First-principles data

PBEsol gives PdBi (P63/mmc) (remark: without LO-TO splitting) an ω_max(Γ) of 190 cm^-1. MACE-MPA-0 (machine-learned potential) gives Pb2ZrTiO6 (lead zirconate titanate 50/50) (P4/mmm) an atomic volume of 13.7 Å^3/atom. PBEsol gives ZrMoCS (P-6m2) (P-6m2 order with 0% unlike pairs) an E_form of -0.85 eV atom⁻¹. PET-OMAD-S (machine-learned potential) gives HfC (hafnium(IV) carbide) (P6_3/mmc) an atomic volume of 14.6 Å^3/atom. LDA gives ThGeSe (I4/mmm) (remark: doubtful) a mean density of states in a window of roughly ±0.2 eV centred on EF of 0.213 states/eV per atom. LDA predicts that LiInOTe (Pmm2) (-1.6% biaxial strain in the (001) plane) has a mean density of states in a window of roughly ±0.2 eV centred on EF of 0.238 states/eV per atom and an average Fermi velocity of 5.026 10⁵ m/s. r²SCAN+D3(BJ) gives AlB6N7 (Fmm2) (at 1 GPa) a longest center-to-vertex distance in the Al coordination polyhedron of 1.742 Å and a ΔV/V of -2.482 %. Measurements on InTe (I4/mcm) at ambient pressure find a band gap of 0.22 eV (polycrystal, optical absorption). HSE06@PBE predicts that InTe (indium(II) telluride) (P-6m2) (at 1.5 GPa) has a calculated energy band gap of 0.77 eV. Experiment gives Pb2Se2VO8Cl (P21) a volume of 15.75 Å³/atom (293 K, diffraction). PET-OMat-S (machine-learned potential) predicts that Pb2Se2VO8Cl (P2_1) has an atomic volume of 16.6 Å^3/atom. r2SCAN gives pyrochlore Y2Ge2O7 (Fd-3m) (+1.2% uniaxial strain along [111]) an a of 9.944 Å, a D_calc of 5.878 g/cm³, a nearest-neighbor distance averaged over all atoms of 1.977 Å, a shortest Ge nearest-neighbour distance of 1.907 Å, a longest center-to-vertex distance in the Ge coordination polyhedron of 1.932 Å and a mean strain normal to the load axis of -0.317 %. r2SCAN predicts that CdHgSe2 (R3m) (-2% biaxial strain in the (0001) plane) has a strain along the (0001) plane normal of 1.863 %. HSE06 gives a sheet of MoO3 (-1.5% biaxial strain in its plane) an electron affinity χ of 6.87 eV. HSE06@PBE gives Mg3Zn5O8 (Cm) a calculated energy band gap of 3.39 eV. PBEsol+D3(BJ) gives In2AlPAs2 (Imm2) an E_form of -0.23 eV atom⁻¹. LDA predicts that Si3C5 (P-43m) has a Poisson's ratio (Hill) of 0.151, a HV (empirical estimate) of 35.60 GPa, a longitudinal wave velocity of the polycrystalline aggregate of 13.05 km s⁻¹, a vt (polycrystal) of 8.367 km s⁻¹ and a Debye temperature (elastic) of 1321 K. Measurements on Nb3Si (Pm-3m) at ambient pressure find a volume of 18.79 Å³/atom (diffraction). PBE predicts that Cr3Si-type Nb3Si (at 4 GPa) has an atomic volume of 16.3 Å^3/atom. PBE predicts that Cd2HgS2Se (P3m1) (+0.8% biaxial strain in the (0001) plane) has an energy difference ΔE with respect to the unstrained lattice of 0.813 meV atom⁻¹ and a mean in-plane stress (negative in compression) of 0.683 GPa. PBEsol gives LiMgZnMn3O8 (R3m) (-2.25% biaxial strain in the (0001) plane, other dimensions held) a magnetization M of 0.57 μB per atom. In the lab, unstrained SiO2 (P3121) shows a volume of 12.56 Å³/atom (diffraction). non-SCC DFTB (tight binding) gives SiO2 (silicon(IV) oxide) (Pna2_1) (+1.2% uniaxial strain along [001]) an atomic volume of 14.1 Å^3/atom. SevenNet-l3i5 (machine-learned potential) gives HfNbCN (P4/mmm) (remark: without LO-TO splitting) an ω_max(Γ) of 550 cm^-1. r2SCAN predicts that TaNbO5 (C2/m) (at 4 GPa) has a calculated direct gap Eg,dir of 2.341 eV. PET-OMat-S (machine-learned potential) gives LiLu4InS8 (F-43m) a lowest ω_opt(Γ) (< 0 if imaginary) of 47.95 cm^-1. PW91 predicts that a sheet of Ti2MoS4Se2 (on the lattice of W2MoS4Se2) has a mean density of states in a window of roughly ±0.2 eV centred on EF of 0.563 states/eV per atom. MACE-MPA-0 (machine-learned potential) gives TaRuS4 (P2_1/c) (remark: without LO-TO splitting) an ω_max(Γ) of 348 cm^-1.